At the PBE+D3(BJ) level, Sn4S6TeSe (space group Pm) (remark: doubtful) shows a Voigt–Reuss–Hill shear modulus of 18.46 GPa, a Hill-averaged Young's modulus of 45.75 GPa and a Poisson's ratio (Voigt–Reuss–Hill average) of 0.239.
According to DFT-PBEsol, a BNaS₂(010) slab (space group P2₁/c) (8.2 Å slab) has an electron affinity (EA) of 3.01 eV.
At the DFT-PBE level, a Pb₄S₂SeTe(112̄0) slab (space group R3m) (8.8 Å slab) shows an E_vac − E_VBM of 4.73 eV.
According to DFT-PBEsol, a Ca₃CdO₄(110) slab (space group P4/mmm) (7.1 Å slab) has an average nearest-neighbor distance ⟨dNN⟩ of 2.330 angstrom, a z_max − z_min of the slab's atomic positions of 4.715 angstrom and a minimum atomic pair distance r_min of 2.312 angstrom.
According to DFT (LDA), N₂TaV (space group P3) has an average DOS within approximately ±0.4 eV of the Fermi level of 0.346 states/eV per atom.
According to DFT-PBE, the (110) surface of zinc-blende BP (space group F-43m) (4.8 Å film) has an E_vac − EF of 5.85 eV.
According to DFT-r2SCAN, a neutral copper antisite on the thorium site in CuTh₂ (space group I4/mcm) (simulation box of 24 atoms) has an average DOS within approximately ±0.4 eV of the Fermi level of 1.079 states/eV per atom.
At the DFT (LDA) level, Bi₂Se₇Sn₄ (space group C2/m) (remark: doubtful: the average over energy may be far from the value at the Fermi level itself, and can even change the other way) shows an average DOS within approximately ±0.4 eV of the Fermi level of 0.161 states/eV per atom.
According to DFT-PBEsol, AlGa₂In₂N₈Y₃ (space group Cm) has an average nearest-neighbor distance around Al (CN = 5) of 2.153 angstrom and an average nearest-neighbor distance around Ga (CN = 5) of 2.168 angstrom.
At the DFT-r2SCAN level, a Mg₃P₂(111) slab (space group Pn3̄m) (3.5 Å slab) shows an electron affinity (EA) of 2.62 eV.
According to DFT-PBEsol, a substitutional nitrogen impurity at the oxygen site (site 1 of 3) in O₅Ta₂ (space group Cmmm) (5% N-doped) has a lattice parameter a of 3.844 angstrom, a b of 13.02 angstrom, a unit-cell edge length c of 3.864 angstrom, an average distance from the impurity site to the 2 nearest atoms of 1.989 angstrom and a volume change per atom of -0.148 %.
At the MACE-MPA-0+D3(BJ) (machine-learned potential) level, La₄O₁₂SSe (space group C2) shows a compression modulus of 114 GPa.
At the DFT (LDA) level, a substitutional oxygen impurity at the nitrogen site (site 2 of 2) in In₃NP₂ (space group Pm) (site fraction 1/4) (remark: doubtful: it includes the strain energy of another functional's geometry) shows a substitution energy of -2.23 eV.
At the DFT-PBEsol level, a γ-O₇Si₂Y₂(010) slab (5.4 Å slab) shows a specific surface energy of 1.14 J m-2.
At the PBEsol+D3 level, an ordered MgSe₀.₄Te₀.₆(100) slab (space group C2/m) (4.6 Å slab) shows an electron affinity (EA) of 3.95 eV.
According to DFT-PBE, a substitutional lead impurity at the bismuth site (4-fold site) in Bi₂LaLuPt₂ (space group R3m) (12.5% Pb-doped) has a lattice parameter a of 4.801 angstrom, a unit-cell edge length c of 23.91 angstrom, an average distance from the impurity site to the 4 nearest atoms of 2.889 angstrom and a volume change per atom of 0.120 %.
According to DFT-r2SCAN, tetragonal Ba₂Cu₃O₆Y has an E_f of -2.12 eV atom⁻¹.
At the DFT (LDA) level, Co₆GeSi₅Ti (space group P6̄m2) (remark: doubtful: it includes the strain energy of another functional's geometry) shows an E_f of -0.64 eV atom⁻¹.
According to DFT-PBE, a substitutional tellurium impurity at the arsenic site in AsHMg₂ (space group P4/mmm) (site fraction 1/8) has an average DOS within approximately ±0.4 eV of the Fermi level of 0.066 states/eV per atom.
At the DFT (LDA) level, the (111) surface of antifluorite K2PtCl6 (space group Fm-3m) (11.5 Å film) shows an electron affinity (EA) of 4.99 eV.
Experimentally, bulk ClCu (F-43m) has a band gap of 3.4 eV. According to DFT-HSE06, the (110) face of nantokite (ClCu) (5.6 Å slab) has a computed minimum direct band gap of 3.192 eV.
According to revTPSS, a substitutional bismuth impurity at the magnesium site in Cr₂MgO₄ (space group I4₁/amd) (site fraction 1/4) (remark: doubtful) has a total magnetic moment per cell of 0.011 μ_B and a largest on-site spin moment of 2.881 μ_B.
At the DFT-PBE level, the (010) surface of WMoSi4 (space group Cmmm) (3.9 Å film) shows an E_vac − EF of 4.49 eV.
According to DFT-PBEsol, an Al₂NbNi(100) slab (space group I4̄m2) (9.4 Å slab) has an average nearest-neighbor distance ⟨dNN⟩ of 2.548 angstrom, a z_max − z_min of the slab's atomic positions of 7.734 angstrom and a minimum atomic pair distance r_min of 2.437 angstrom.
At the HSE06@PBE level, K₂O₃Si (space group Cmcm) shows a computed VBM–CBM gap of 6.04 eV.
At the GFN1-xTB (tight binding) level, a substitutional nitrogen impurity at the sulfur site (site 2 of 3) in ordered WS₀.₇₅Se₁.₂₅ (space group P3m1) (site fraction 1/9) shows a computed widest band gap in the vicinity of the Fermi level of 0.785 eV and a computed E_LUMO − E_HOMO of 0.000 eV.
According to DFT (LDA), a neutral oxygen vacancy defect in O3-type CoNaO₂ (28-atom host supercell, chemical potentials taken from the elemental phases) (remark: doubtful: it includes the strain energy of another functional's geometry) has an E_f of 4.18 eV.
At the DFT (LDA) level, a GaInPSb(112̄0) slab (space group P3m1) (4.2 Å slab) shows an E_vac − E_VBM of 5.47 eV.
At the DFT-PBEsol level, a L10 AlTi(110) slab (12.0 Å slab) shows an E_vac − EF of 4.15 eV.
According to DFT (LDA), FeNi₃ (space group Fm3̄m) (remark: doubtful: it includes the strain energy of another functional's geometry) has a mixing enthalpy (reference states: Fe and Ni, both in space group Im3̄m) of -32.68 meV per atom.
According to DFT-r2SCAN, a substitutional iron impurity at the gallium site in ordered In₀.₇₅Ga₀.₂₅P (space group Amm2) (site fraction 1/4) (remark: doubtful: it includes the strain energy of another functional's geometry) has a substitution energy of 1.60 eV.
At the DFT-PBE level, an AsGaInP(010) slab (space group Pmc2₁) (14.3 Å slab) shows a specific surface energy of 0.47 J m-2.